- RuCo2 intermetallic in #164, (0001) surface plane, 18.3 Å film: DFT (LDA) (remark: not the ground state) vacuum work function 5.28 eV
- ordered Ta0.5Nb0.5WC2 in #156: DFT-PBE density of electronic states g(E) within roughly 0.4 eV on either side of the Fermi level 0.345 states/eV per atom
- β-HfIN, ultrathin sheet, 1 layer: SevenNet-0+D3(BJ) (machine-learned potential) cleaving energy 0.33 J/m2
- anatase HfO2 in I41/amd, (001) surface, 7.8 Å film: HSE06@PBE calculated lowest direct bandgap 5.687 eV [measured: bulk HfO2 (monoclinic, P21/c): smallest direct gap 5.61 eV (powder, 300 K, diffuse reflectance)]
- sodium manganese antimonide (NaMnSb) in #129, v_Mn^{0} defect, 24-atom cell: MS2 total magnetization of the cell 3 μ_B, largest single-site spin moment (m_max) 3.862 μ_B
- titanium vanadium germanide (TiVGe4) in #22, (110) surface plane, 8.5 Å film: DFT-PBEsol calculated band gap Eg 0.00 eV
- Al3NO3 in #166, C_N defect, 1 in 4: DFT-PBE largest single-site spin moment (m_max) 0.412 μ_B
- O2Ti(B), N_O defect (site 3 of 4), 3.12% N: DFT (r2SCAN) total magnetization of the cell 1 μ_B, largest single-site spin moment (m_max) 0.585 μ_B
- ordered Sc0.25Ga0.5Al0.25N in #111, Ga_i^{0} defect, 32-atom cell: DFT (LDA) total magnetization of the cell 0.927 μ_B, largest single-site spin moment (m_max) 0.151 μ_B
- BInP2 in #160, (11-20) surface plane, 5.5 Å film: DFT-PBEsol (remark: doubtful: it includes the strain energy of another functional's geometry) surface energy 0.20 J/m2
- Y2Zn17 in R-3m: DFT (r2SCAN) unit-cell edge length a 8.875 Å, lattice parameter c 12.96 Å, D_calc 7.265 g/cc, average nearest-neighbor distance 2.595 Å, average distance between Y and its 19 nearest neighbours 3.247 Å [measured: a = 8.971, c = 13.139 Å (single crystal, single-crystal diffraction)]
- YLu3O6 in Cm: DFT-PBEsol mean high-frequency relative permittivity 4.599, mean long-wavelength refractive index 2.144
- hafnium vanadium nitride (HfVN2) in #59: DFT-PBE V/N 10.2 A^3/atom
- yttrium scandium indium nitride (YSc3In2N6) in #12: DFT-PBEsol lowest optical phonon frequency at Γ (imaginary shown as negative) 130.7 1/cm
- Be2TeSe in P-4m2: DFT-PBE (remark: doubtful: it includes the strain energy of another functional's geometry) mixing enthalpy with respect to F-43m BeTe and F-43m BeSe 38.37 meV atom⁻¹
- CaMgGe in F-43m, (110) surface, 4.8 Å film: DFT-PBE calculated band gap Eg 0.58 eV
- rutile MgF2 in P42/mnm, (001) surface, 10.8 Å film: DFT-PBEsol electron affinity (EA) 1.84 eV
- InGa5P6 in P3m1, Zn substituting for Ga (site 1 of 5), 20% Zn: DFT-PBE calculated maximum gap around the Fermi energy 0.608 eV, calculated ε(lowest unoccupied) − ε(highest occupied) 0.000 eV
- C, Si_C defect in a sheet, under +3.2% of biaxial strain in its plane, 1 in 32: DFT-PBEsol IP 4.50 eV
- rhodium tantalum oxide (RhTaO4) in #109, (110) surface plane, 7.1 Å film: SevenNet-l3i5+D3(BJ) (machine-learned potential) surface energy 1.45 J/m2
- ordered Ga0.5Al0.5P in #115, Al_Ga^{0} defect, 32-atom cell, from the pure elements: revPBE+D3(BJ) (remark: doubtful: it includes the strain energy of another functional's geometry) ΔEf -0.29 eV
- lithium rhenium chloride (Li2ReCl6) in #148, ultrathin sheet, 2 layers: HSE06@PBE electron affinity (EA) 4.62 eV
- palladium platinum telluride (PdPtTe2) in #160, Pd_Pt^{0} defect, 28-atom cell: DFT (LDA) density of electronic states g(E) within roughly 0.4 eV on either side of the Fermi level 0.496 states/eV per atom
- bismite (Bi2O3), (100) surface plane, 10.8 Å film: DFT-PBEsol IP 4.46 eV
- PtFe in R-3m: DFT-PBE V/N 14.1 A^3/atom [measured: PtFe (P4/mmm): volume 13.80 Å³/atom (diffraction)]
- CsCl-type CsI, (110) surface plane, 15.9 Å film: PBE0@PBE calculated lowest direct bandgap 5.170 eV [measured: bulk CsI (Pm-3m): band gap 6.2 eV]
- CsH4LiO5S in #8, v_O^{0} defect (site 1 of 4), 24-atom cell, from the pure elements: DFT-PBE ΔEf 3.56 eV
- GeTe, (11-20) film, about 13 Å thick: DFT-PBE unit-cell edge length a 4.360 Å, b-axis length 7.305 Å, average nearest-neighbor distance 2.807 Å, vertical height h between the lowest and highest atoms 10.80 Å
- InSbSeTe2 in R3m: PET-OMat-S+D3(BJ) (machine-learned potential) elastic modulus C44 6.26 GPa
- vacancy-ordered double perovskite Cs2I6Sn: PET-OMat-S (machine-learned potential) E_f -1.06 eV/atom
- ordered Hf0.125Zr0.125Ti0.75N in #10: PET-MAD-S 1.6 (machine-learned potential) transverse elastic wave velocity in the polycrystal 4.653 km/s, Debye temperature (elastic) 710.4 K
- TaC, (001) film, about 9 Å thick, with Zr for the outermost Ta: SCAN calculated band gap Eg 0.00 eV